Calculated properties

[DFT (PBEsol)] Sc4Ta2B3C (No. 1): energy of formation = -0.3 eV/atom
[N12] BaCuSn (No. 12): density of states within about 0.2 eV of the Fermi level = 0.579 states/eV per atom
[DFT (PBEsol)] Hf2SnGeO8 (No. 6), N substitutional on O (N_{O}) (site 5 of 8), 1 in 16: substitution energy = 5.4 eV
[revTPSS] Pb6TeSe3Br4 (No. 1) (remark: doubtful: it includes the strain energy of another functional's geometry): energy of formation = -0.7 eV/atom
[r²SCAN+SOC] La2Rh4GaSn3 (No. 115), neutral Ga on the La site (Ga_{La}), 30-atom cell, from the pure elements (remark: doubtful: it includes the strain energy of another functional's geometry): defect formation energy = 2.8 eV
[r2SCAN meta-GGA] Ba8Ca (I4/mmm), (100) surface, 19.1 Å film: mean distance to the nearest neighbour = 4.285 Å, distance between the film's outermost nuclei = 17.55 Å, shortest distance between two atoms = 4.189 Å
[HSE06 hybrid DFT] stannite Cu2CdGeSe4, Sc substitutional on Cd (Sc_{Cd}), 1 in 5 (remark: doubtful: the moment doesn't fit the electron count, so bands are partly filled on this k-mesh): calculated widest gap near the Fermi level = 0.710 eV, calculated gap between filled and empty levels = 0.000 eV, net spin moment of the cell = 0.750 μB, largest spin moment on one atom = 0.295 μB; vs lab value: undoped Cu2CdGeSe4 (I-42m): band gap = 1.29 eV (300 K)
[DFT-LDA] ZrSn3S5Se3 (No. 156), Te substitutional on S (Te_{S}) (site 3 of 5), 1 in 15: substitution energy = 1.2 eV
[DFT (PBEsol)] Ni3Cu (No. 65), neutral Ni monovacancy (V_{Ni}) (next to 4 Cu and 8 Ni), 32-atom cell: density of states within about 0.4 eV of the Fermi level = 1.476 states/eV per atom, spin polarisation near the Fermi level = -45.55 %, net spin moment of the cell = 10.94 μB, largest spin moment on one atom = 0.564 μB
[HSE06 hybrid DFT] LaTi2Rh2 (No. 139): density of states within about 0.4 eV of the Fermi level = 0.742 states/eV per atom
[MACE-MPA-0 (machine-learned potential)] Fe6Co2N (No. 139): shear modulus (Hill average) = 96.85 GPa, Young's modulus (Hill average) = 255.4 GPa, elastic constant C11 = 297.6 GPa, elastic constant C12 = 179.0 GPa, elastic constant C13 = 208.7 GPa, elastic constant C33 = 344.8 GPa
[PET-OMat-S (machine-learned potential)] defect chalcopyrite MnGa2S4, Pb substitutional on Ga (Pb_{Ga}) (site 1 of 2), 1 in 10: substitution energy = 1.6 eV
[PET-OMat-S (machine-learned potential)] PdZn5 (No. 38), (110) face, 4.6 Å film (remark: doubtful): surface energy = 0.6 J/m2
[HSE06 hybrid DFT] Ag2ClF2 (No. 70), Br substitutional on Cl (Br_{Cl}), 1 in 6 (remark: doubtful: the cells may differ in a second way, such as a distortion that only some of them made, so their differences needn't come from the stated change): density of states within about 0.4 eV of the Fermi level = 0.315 states/eV per atom
[HISS] Fe5Sn (No. 164), (10-10) face, 3.5 Å film: work function = 3.7 eV
[HSE06 hybrid DFT] HgZn2S3 (No. 25): energy of formation = -0.7 eV/atom
[r2SCAN meta-GGA] Sr2Rh3Sn (No. 166), Na substitutional on Sr (Na_{Sr}), 1 in 8: substitution energy = 1.1 eV
[HSE12] CoAg3Cu2 (No. 12), (100) face, 4.1 Å film: density of states within about 0.2 eV of the Fermi level = 0.274 states/eV per atom, spin polarisation near the Fermi level = -9.52 %, largest spin moment on one atom = 1.998 μB
[HSE06 hybrid DFT] SrPd4Si (No. 51): density of states within about 0.4 eV of the Fermi level = 0.252 states/eV per atom
[r2SCAN meta-GGA] Sr3Ga4 (Immm), (010) surface, 4.7 Å film: calculated band gap = 0.0 eV
[DFT-LDA] MgO (No. 186), (11-20) face, 8.1 Å film (remark: doubtful: it includes the strain energy of another functional's geometry): surface energy = 1.6 J/m2; vs lab value: MgO (Fm-3m): mean surface energy = 1 J/m² (298 K)
[r2SCAN meta-GGA] Ga2S2Te (I41md): volume = 26 Å³/atom
[DFT (PBEsol)] Cs2PbBr4 (No. 12) (remark: doubtful): mean electronic relative permittivity = 3.749, long-wavelength refractive index (mean over directions) = 1.936
[HISS] Al3AsSb2 (No. 119), (100) face, 6.4 Å film: calculated band gap = 0.7 eV
[DFT (PBEsol)] IrIn3 (Pnma), (110) surface, 11.1 Å film: surface energy = 1.0 J/m2
[r²SCAN+D3(BJ)] TeSe2 (No. 5), two-dimensional structure, 5 layers: cleavage energy = 0.4 J/m2
[r2SCAN meta-GGA] Y8Sb3PTe4 (No. 166): density of states within about 0.4 eV of the Fermi level = 0.389 states/eV per atom
[r²SCAN+rVV10] Sn6SiO8 (No. 119), Li substitutional on Sn (Li_{Sn}), 1 in 12 (remark: doubtful: the moment doesn't fit the electron count, so bands are partly filled on this k-mesh): net spin moment of the cell = 0.555 μB, largest spin moment on one atom = 0.035 μB
[HSEsol+SOC] CsPbTlBr6 (No. 149), (11-20) face, 7.5 Å film: calculated band gap = 2.8 eV
[DFT (PBEsol)] NiCuAl2 (Fm-3m), Fe substituting for Al, 1 in 16: lattice constant a = 5.795 Å, mean distance from the doped site to its 8 nearest neighbours = 2.509 Å, change in volume per atom = -0.455 %
[PET-OMAD-S+D3(BJ) (machine-learned potential)] HgTe (No. 5): volume = 28 Å³/atom; vs lab value: HgTe (F-43m): volume = 34.01 Å³/atom (diffraction)
[HSE06 hybrid DFT] Cs2PdSb2 (No. 63): energy of formation = -0.6 eV/atom